Simulation summary

PtTl2 in I4/mcm; r2SCAN, intrinsic part, bands filled at 300 K; r2SCAN SHC 900 ħ/e S/cm; σSH (r2SCAN, spin ∥ spin current) 213 ħ/e S/cm
WMoS8 in P1; r2SCAN; ion-clamped dielectric constant 7.00
La8LuSc5Al2O24 in P-1; r2SCAN; energy relative to competing phases 30 meV/atom; crystal binding energy relative to isolated atoms 7.02 eV atom⁻¹
hexagonal Laves phase WBe2; r2SCAN; magnetic moment per atom 0.0 μB/atom
AlSb in Pm-3n, carriers: holes, per-atom: 0.1; PBEsol (remark: the doped crystal may be unstable); SC transition temperature (hole-doped, 0.1 h⁺/atom) 0.9 K; critical temperature for superconductivity in anisotropic theory under p-type doping of 0.1 holes per atom 0.9 K; electron-phonon coupling strength at a hole concentration of 0.1 per atom 0.52; ω_log at 0.1 holes/atom 8.3 meV
BaPb3Fe2Nb2O12 in P42nm; r2SCAN+U; magnetic moment per atom 0.0 μB/atom
Si13F42 in Pm; r2SCAN; calculated Kane energy EP of the lowest direct interband transition 2.70 eV
cubic antiperovskite Ca3GeO; r2SCAN+rVV10; V/N 21 Å^3/atom; vs experiment: volume 21.14 Å³/atom (diffraction)
PtGeO4 in I41md; r2SCAN; ΔHf -1.2 eV atom⁻¹
Cu2SiO4 in I41/amd; r2SCAN+U; density ρ 5.07 g cm⁻³; energy relative to competing phases 52 meV/atom
Ti3Ir2ZnC in Fd-3m; PBEsol; magnetic moment per atom 0.0 μB/atom
PbTb5Te5 in C2/m, (001) surface plane; r2SCAN+rVV10; surface energy σ 0.7 J/m^2
LaPdAs in P63/mmc; PBEsol; V/N 22 Å^3/atom
Ti5ON4 in P63/mmc; r2SCAN; ΔHf -2.1 eV atom⁻¹
CuVO2 in R-3m, temperature: 300, grain: 50; Boltzmann equation in PET-OMat, on a structure that the potential relaxed and DFT didn't; direction-averaged lattice thermal conductivity at 300 K from the phonon BTE with a machine-learning interatomic potential 16.55 W/m·K; κL along the highest-κL direction (BTE, MLIP, 300 K) 23.35 W/m·K; Boltzmann-transport lattice thermal conductivity κl along the poorest-conducting direction at 300 K from a machine-learned force field 13.14 W/m·K; κL anisotropy (max/min) at 300 K from the phonon BTE with an ML potential 1.78; average isotopically pure lattice thermal conductivity at 300 K (BTE, machine-learning potential) 16.66 W/m·K; average phonon broadening relative to mode frequency at 300 K from the BTE with a machine-learning force field 5.17 %
KCu4Te2S in P4/mmm, (103) surface plane; PBEsol; work function φ 4.0 eV
FeZnGa2 in P42/mnm; a learned potential, on a structure that the potential relaxed and DFT didn't; MLIP-relaxed volume (no DFT relaxation) 15.69 Å^3/atom; E_f (MLIP energy and geometry, not DFT-relaxed) -0.127 eV atom⁻¹; MLIP energy above competing phases (MLIP-relaxed structure, no DFT relaxation) 41 meV/atom
SrCaTi2Pd4Sb4 in I-4; r2SCAN; V/N 22 Å^3/atom
Li2Ca3NiO6 in C2/m; HSE06; calculated smallest direct band-gap energy Eg,dir 2.67 eV
LiTl2GaF6 in Fm-3m, element: Li; r2SCAN, harmonic; lowest Γ-point optical phonon frequency (r2SCAN, negative if imaginary) 62 cm-1; highest q = 0 phonon frequency from the analytic part of the r2SCAN dynamical matrix 496 cm-1; r2SCAN minimum phonon frequency ω_min over cell-doubling modes (< 0 if imaginary) 17 cm-1; highest r2SCAN phonon frequency 496 cm-1
Ti3N3F in P4/mmm; r2SCAN; density ρ 4.77 g cm⁻³; energy relative to competing phases 5 meV/atom; crystal binding energy relative to isolated atoms 6.40 eV atom⁻¹; DOS at EF 0.24 per eV per atom
CdZn3BiSb7 in P21; r2SCAN+rVV10; calculated Eg 0.7 eV
CaHgO2 in R-3m; r2SCAN0; ion-clamped dielectric constant 3.54; lowest zone-center optical phonon frequency 124 cm-1; highest phonon frequency at Γ with the non-analytical term correction 770 cm-1
Bi3SbS6 in Pc; r2SCAN+rVV10; density ρ 5.45 g cm⁻³; energy relative to competing phases 330 meV/atom; crystal binding energy relative to isolated atoms 2.98 eV atom⁻¹
Mn2CoNi in Fm-3m; r2SCAN; density ρ 7.89 g cm⁻³; energy relative to competing phases 10 meV/atom; crystal binding energy relative to isolated atoms 4.21 eV atom⁻¹; DOS at EF 0.42 per eV per atom
Li2MnF4 in Pmmn; r2SCAN+U, at 0 K, by one route; spontaneous polarization Ps 0 μC/cm²
SnSe in Pbca; r2SCAN; ΔHf -0.4 eV atom⁻¹; vs experiment: SnSe (Pnma): formation enthalpy -88.6 kJ/mol
AcAs in Fm-3m; HSEsol (remark: without LO-TO splitting); ω_max(Γ) 102 cm-1
Y2AlTeSeBr3Cl2 in C2; r2SCAN; density ρ 3.54 g cm⁻³; energy relative to competing phases 27 meV/atom; crystal binding energy relative to isolated atoms 4.22 eV atom⁻¹
BHS in P63mc; HSE06+D3; V/N 12 Å^3/atom
Na3Li3Fe2F12 in Ia-3d; r2SCAN; compression modulus 48 GPa
Y5Si3N9 in Cmce; r2SCAN; V/N 13 Å^3/atom